{"compound": "rhombohedral Th2GeWN6", "space_group": "R3, No. 146", "method": "at 0 K, r²SCAN", "maximum clamped Pockels coefficient r^S [pm/V]": 20.82, "maximum clamped electro-optic figure of merit n³r [pm/V]": 716.5, "largest clamped electro-optic figure of merit n³r/ε with ε along the field [pm/V]": 7.31}
{"compound": "triclinic CaGe2O5", "method": "DFT (r2SCAN)", "electron density-of-states effective mass [m0]": 0.36, "effective electron mass m_n* in the direction of lowest mass [m0]": 0.35, "electron effective mass in the heaviest direction [m0]": 0.40, "interband spacing to the next-higher band at the electron band edge [eV]": 2.52, "valence-band DOS effective mass [m0]": 6.07, "effective hole mass m_h* along the direction of smallest mass [m0]": 2.05}
{"compound": "trigonal LiGa2Ge2", "space_group": "P3m1, No. 156", "method": "DFT (PBEsol)", "logarithmic average phonon frequency ω_log [meV]": 13.6, "London penetration depth λ_L in the clean limit [nm]": 53, "clean-limit coherence length [nm]": 607, "superconducting gap anisotropy on the Fermi surface [%]": 18, "λ⟨ω²⟩ [meV²]": 187}
{"compound": "triclinic CsLiBe2Cl6", "space_group": "P1, No. 1", "method": "r²SCAN+rVV10", "volume per atom [Å³/atom]": 23.2}
{"compound": "hexagonal Pt3Tl2Pb", "space_group": "P6/mmm, No. 191", "method": "r²SCAN+rVV10", "volumetric mass density [g/cm³]": 15.21, "formation energy with respect to competing phases [meV/atom]": 128, "atomisation energy per atom [eV per atom]": 4.45, "density of states at the Fermi level [per eV per atom]": 0.51}
{"compound": "tetragonal ZnAl2Te4", "space_group": "I-4, No. 82", "method": "r²SCAN+rVV10", "net spin moment [μB per atom]": 0.00}
{"compound": "rhombohedral YThC2", "space_group": "R-3m, No. 166", "method": "DFT (r2SCAN)", "volumetric mass density [g/cm³]": 8.00, "formation energy with respect to competing phases [meV/atom]": 183, "atomisation energy per atom [eV per atom]": 6.58, "density of states at the Fermi level [per eV per atom]": 1.15}
{"compound": "cubic Cs2LiInCl6", "space_group": "Fm-3m, No. 225", "method": "r²SCAN+rVV10", "formation enthalpy [eV per atom]": -2.04}
{"compound": "Ti2CH", "space_group": "R-3m", "method": "DFT (r2SCAN)", "volumetric mass density [g/cm³]": 4.55, "formation energy with respect to competing phases [meV/atom]": 39, "atomisation energy per atom [eV per atom]": 5.60, "density of states at the Fermi level [per eV per atom]": 0.56}
{"compound": "orthorhombic Ag2GeS3", "space_group": "Cmc21, No. 36", "method": "r²SCAN+rVV10", "formation enthalpy [eV per atom]": -0.28, "expt.": "formation enthalpy = -198 kJ/mol (298 K, EMF)"}
{"compound": "trigonal MgGe2As2S2", "space_group": "P-3m1, No. 164", "method": "r²SCAN+rVV10", "formation enthalpy [eV per atom]": -0.60}
{"compound": "tetragonal Na2PdCl4", "space_group": "P4/m, No. 83", "method": "DFT (r2SCAN)", "volume per atom [Å³/atom]": 24.3, "expt.": "Na2PdCl4 (P4/ncc): volume = 24.56 Å³/atom (diffraction)"}
{"compound": "tetragonal Na2BaAs2", "space_group": "I4/mmm, No. 139", "method": "DFT (r2SCAN)", "volumetric mass density [g/cm³]": 4.09, "formation energy with respect to competing phases [meV/atom]": 14, "atomisation energy per atom [eV per atom]": 2.83, "density of states at the Fermi level [per eV per atom]": 0.03}
{"compound": "monoclinic BeCN2", "space_group": "Pc, No. 7", "method": "r²SCAN+rVV10", "average electron effective mass [m0]": 0.52}
{"compound": "SrO", "space_group": "P63/mmc", "method": "optB86b-vdW", "calculated band gap [eV]": 3.08, "expt.": "SrO (Fm-3m): band gap = 5.7 eV"}
{"compound": "tetragonal InAsO4", "space_group": "I-4, No. 82", "method": "DFT (r2SCAN)", "formation enthalpy [eV per atom]": -1.46, "expt.": "InAsO4 (phase not stated): formation enthalpy = -233.8 kcal/mol (298 K)"}